Cd₂HgSeTe₂ (space group Cm), nitrogen atom occupying a selenium lattice site (N_{Se}), 1 in every 6 substituted by hybrid DFT (HSE06) => theoretical widest gap near the Fermi level 0.688 eV, theoretical gap between filled and empty levels 0.000 eV
GaS (gallium monosulfide) (space group R-3m), scandium atom occupying a gallium lattice site (Sc_{Ga}), 1 in every 14 substituted by DSH => theoretical widest gap near the Fermi level 2.439 eV, theoretical gap between filled and empty levels 2.439 eV; vs measured: GaS (3-layer polytype, R-3m): band gap 2.55 eV (film, room-temperature photoluminescence)
AgCoCl₃, neutral cobalt vacancy (V_{Co}) in a sheet, calculated in a cell of 20 atoms by HSEsol (remark: not the ground state) => theoretical widest gap near the Fermi level 2.304 eV, theoretical gap between filled and empty levels 0.314 eV, net spin moment of the cell 11 μB, largest spin moment on one atom 2.735 μB
α-quartz GeO2 (space group P3121), Rh substituting for Ge, 16.7% Rh by r²SCAN+SOC => theoretical widest gap near the Fermi level 1.077 eV, theoretical gap between filled and empty levels 1.077 eV; vs measured: undoped GeO2 (hexagonal, quartz type, P3121): band gap 6.6 eV
Mg₃ZnO₄ (space group Imm2), mercury atom occupying a zinc lattice site (Hg_{Zn}), 1 in every 8 substituted by TASK => theoretical widest gap near the Fermi level 3.418 eV, theoretical gap between filled and empty levels 3.418 eV
Rb₂KTeH (space group P4/mmm), neutral potassium self-interstitial (Kᵢ), calculated in a cell of 40 atoms by vdW-DF-cx => theoretical widest gap near the Fermi level 2.537 eV, theoretical gap between filled and empty levels 0.000 eV
Cs₂V₅O₁₃ (space group I4mm), neutral cesium vacancy (Vac_{Cs}), calculated in a cell of 40 atoms by HSE12s => theoretical widest gap near the Fermi level 1.290 eV, theoretical gap between filled and empty levels 0.438 eV, net spin moment of the cell 1 μB, largest spin moment on one atom 0.729 μB
GaAlPSb (space group P-4m2) by hybrid DFT (HSE06) => theoretical widest gap near the Fermi level 1.055 eV, theoretical gap between filled and empty levels 1.055 eV
zincblende magnesium selenide (space group F-43m), rhodium atom occupying a magnesium lattice site (Rh_{Mg}), with 3.7% rhodium by DD-RSH-CAM => theoretical widest gap near the Fermi level 3.702 eV, theoretical gap between filled and empty levels 3.702 eV, net spin moment of the cell 3 μB, largest spin moment on one atom 2.142 μB; vs measured: undoped MgSe (zinc blende, F-43m): band gap 4.05 eV (300 K)
BaNi₂Sn₂O₇ (space group I4/mmm) by PBE0 (remark: not the ground state) => theoretical widest gap near the Fermi level 3.154 eV, theoretical gap between filled and empty levels 3.154 eV, largest spin moment on one atom 1.755 μB
Ag3VTe4 (space group P-43m), Bi substituting for Te, 25% Bi by AM05 => theoretical widest gap near the Fermi level 0.344 eV, theoretical gap between filled and empty levels 0.000 eV
chalcopyrite-type zinc germanium diphosphide, tellurium atom occupying a germanium lattice site (Te_{Ge}), 1 in every 8 substituted by hybrid DFT (HSE06) => theoretical widest gap near the Fermi level 0.299 eV, theoretical gap between filled and empty levels 0.171 eV; vs measured: undoped ZnGeP2 (chalcopyrite, I-42d): band gap 2.2 eV (298 K)
V₂Sn₂S₃Se₅, neutral selenium vacancy (Vac_{Se}) (site 1 of 5) in a sheet, calculated in a cell of 36 atoms by hybrid DFT (HSE06) => theoretical widest gap near the Fermi level 0.936 eV, net spin moment of the cell 8 μB, largest spin moment on one atom 1.601 μB
BiCrO3 (space group Pnma), Sb substituting for Bi, 1 in 8 by hybrid DFT (HSE06) (remark: not the ground state; doubtful: the cells may differ in a second way, such as a distortion that only some of them made, so their differences needn't come from the stated change) => theoretical widest gap near the Fermi level 3.020 eV, theoretical gap between filled and empty levels 3.020 eV; vs measured: undoped BiCrO3 (monoclinic distorted perovskite, C2/c): band gap 1.4 eV (powder, soft X-ray emission and absorption)
HfSnPtS6 (space group P3m1), Ti substituting for Sn, 1 in 4 by r²SCANh => theoretical widest gap near the Fermi level 0.948 eV, theoretical gap between filled and empty levels 0.948 eV
InGaAl4As6 (space group P3m1), neutral As-on-Ga antisite, 48-atom cell by r²SCAN+D3(BJ) => theoretical widest gap near the Fermi level 0.222 eV, theoretical gap between filled and empty levels 0.222 eV
tetragonal perovskite lead titanium oxide, tellurium atom occupying a titanium lattice site (Te_{Ti}), 1 in every 8 substituted by DFT (r2SCAN) => theoretical widest gap near the Fermi level 2.079 eV, theoretical gap between filled and empty levels 2.079 eV
GaAl₂AsSb₂ (space group P3m1) by hybrid DFT (HSE06) => theoretical widest gap near the Fermi level 0.463 eV, theoretical gap between filled and empty levels 0.463 eV
Zn₆S₅Te (space group R3), selenium atom occupying a sulfur lattice site (Se_{S}) (site 3 of 3), 1 in every 20 substituted by hybrid DFT (HSE06) => theoretical widest gap near the Fermi level 2.683 eV, theoretical gap between filled and empty levels 2.683 eV
CuAsO₂, neutral oxygen vacancy (V_{O}) in a sheet, calculated in a cell of 32 atoms by HISS => theoretical widest gap near the Fermi level 3.344 eV, theoretical gap between filled and empty levels 3.344 eV
beta-trilithium tantalate (space group C2/c), germanium atom occupying a tantalum lattice site (Ge_{Ta}), 1 in every 4 substituted by DFT-PBEsol => theoretical widest gap near the Fermi level 4.164 eV, theoretical gap between filled and empty levels 0.000 eV; vs measured: undoped Li3TaO4 (C2/c): smallest direct gap 4.85 eV (diffuse reflectance)
BaCoSe₂O₈ (space group R-3), neutral oxygen vacancy (V_{O}) (4-fold site), calculated in a cell of 36 atoms by hybrid DFT (HSE06) => theoretical widest gap near the Fermi level 4.069 eV, theoretical gap between filled and empty levels 4.069 eV, net spin moment of the cell 9 μB, largest spin moment on one atom 2.708 μB
Cu3PS4 (space group Pmn21), Sb substituting for S (site 1 of 3), 1 in 16 by hybrid DFT (HSE06) (remark: doubtful) => theoretical widest gap near the Fermi level 0.615 eV
LiYMo₃O₈ (space group P3m1), neutral molybdenum vacancy (V_{Mo}), calculated in a cell of 26 atoms by mBEEF => theoretical widest gap near the Fermi level 0.862 eV, theoretical gap between filled and empty levels 0.862 eV
rocksalt zinc monoxide by r²SCANh => theoretical widest gap near the Fermi level 2.557 eV, theoretical gap between filled and empty levels 2.557 eV; vs measured: ZnO (phase not stated): band gap 3.37 eV (intrinsic ZnO)
Cd₃HgZn₄S₈ (space group Pm) by AK13 => theoretical widest gap near the Fermi level 2.320 eV, theoretical gap between filled and empty levels 2.320 eV
Rb2CdGe (space group Cmcm), Bi substituting for Ge, 1 in 8 by hybrid DFT (HSE06) => theoretical widest gap near the Fermi level 0.388 eV, theoretical gap between filled and empty levels 0.000 eV
Ba₂Hf₃O₈ (space group C2/m), sulfur atom occupying an oxygen lattice site (S_{O}) (site 1 of 3), 1 in every 16 substituted by DFT-PBEsol => theoretical widest gap near the Fermi level 3.769 eV, theoretical gap between filled and empty levels 3.769 eV
chalcopyrite CuBS₂ by r²SCAN+D3(BJ) => theoretical widest gap near the Fermi level 1.924 eV, theoretical gap between filled and empty levels 1.924 eV; vs measured: band gap 3.61 eV (powder, UV-Vis diffuse reflectance)
TlI-type thallous bromide, neutral bromine vacancy (V_{Br}), calculated in a cell of 24 atoms by hybrid DFT (HSE06) => theoretical widest gap near the Fermi level 1.907 eV, theoretical gap between filled and empty levels 0.168 eV, net spin moment of the cell 1 μB, largest spin moment on one atom 0.094 μB; vs measured: undoped TlBr (Pm-3m): band gap 2.7 eV
pyrochlore calcium pyroniobate, yttrium atom occupying a calcium lattice site (Y_{Ca}), 1 in every 8 substituted by hybrid DFT (HSE06) => theoretical widest gap near the Fermi level 2.621 eV, theoretical gap between filled and empty levels 0.278 eV, net spin moment of the cell 1 μB, largest spin moment on one atom 0.332 μB; vs measured: undoped Ca2Nb2O7 (phase not stated): band gap 4.3 eV (powder)
Zn₆S₃Se₂Te (space group P3m1) by BEEF-vdW => theoretical widest gap near the Fermi level 0.291 eV, theoretical gap between filled and empty levels 0.291 eV